DFT results

Task: estimate the r2SCAN result for Ag2ZnIn7 in I4/mmm, #139.
Answer: bulk modulus 51 GPa

Task: estimate the r²SCAN+rVV10 result for K6Na2LiSb3Se6S6 in Fmm2, #42.
Answer: bulk modulus 22 GPa

Q: What does r2SCAN give for CaZnO2 in P3m1, #156?
A: The bulk modulus is 115 GPa.

Task: estimate the r2SCAN result for strontium gallate in P21, #4.
Answer: bulk modulus 73 GPa

Task: estimate the r2SCAN result for Nb12SnGe3 in R-3c, #167.
Answer: bulk modulus 177 GPa

Task: estimate the r2SCAN result for LaGaGeO5 in Pbam.
Answer: bulk modulus 178 GPa

Task: estimate the r2SCAN result for MgAl2SiAs4 in Pmc21, #26.
Answer: bulk modulus 71 GPa

Task: estimate the r2SCAN result for Rb2UWSb2O12 in C2/m, #12.
Answer: bulk modulus 106 GPa

Q: What does r²SCAN+U give for Rh4NbV3O16 in P1?
A: The bulk modulus is 196 GPa.

Task: estimate the r2SCAN result for ScTiRuIr in F-43m, #216.
Answer: bulk modulus 203 GPa

Q: What does r²SCAN+rVV10 give for Cs2SnSiTe4 in P21/c, #14?
A: The bulk modulus is 14 GPa.

Task: estimate the r2SCAN result for AuAlSeS in R3m, #160.
Answer: bulk modulus 78 GPa

Q: What does r²SCAN+rVV10 give for VWReSe3S3 in P63, #173?
A: The bulk modulus is 52 GPa.

Q: What does r2SCAN give for MnCo2Ga3 in P4/mmm, #123?
A: The bulk modulus is 129 GPa.

Task: estimate the r2SCAN result for ScZrH6 in Pm-3, #200.
Answer: bulk modulus 129 GPa

Q: What does r²SCAN+rVV10 give for MnAlSi in P4/mmm, #123?
A: The bulk modulus is 192 GPa.

Task: estimate the r2SCAN result for RbSbTeO6 in Imma, #74.
Answer: bulk modulus 127 GPa

Task: estimate the PBEsol result for PdTe2 in Pnma.
Answer: bulk modulus 76 GPa
As measured, PdTe2 (trigonal layered CdI2-type, P-3m1) has a bulk modulus of 59 GPa (powder, 300 K, high-pressure XRD).

Task: estimate the r²SCAN+rVV10 result for CuSbSe in Pbcn.
Answer: bulk modulus 60 GPa

Task: estimate the r²SCAN+rVV10 result for PbZrS3 in Pnma, #62.
Answer: bulk modulus 82 GPa

Q: What does r2SCAN give for Ba2FeO4 in I4/mmm, #139?
A: The bulk modulus is 99 GPa.

Q: What does r²SCAN+rVV10 give for SnGeTe2 in Pmc21, #26?
A: The bulk modulus is 25 GPa.

Task: estimate the r2SCAN result for TlAuGeTe3 in I422.
Answer: bulk modulus 19 GPa

Q: What does r²SCAN+rVV10 give for vanadium(V) oxide in Pnma, #62?
A: The bulk modulus is 53 GPa.
Experiment gives V2O5 (Pmmn) a bulk modulus of 50 GPa.